Computed values

In the lab, Pt3Zn (Pm-3m) shows a volume of 14.75 Å³/atom (diffraction). Within r²SCAN, Pt3Zn (P4/mmm) is found to have a volume of 14.7 Å³/atom.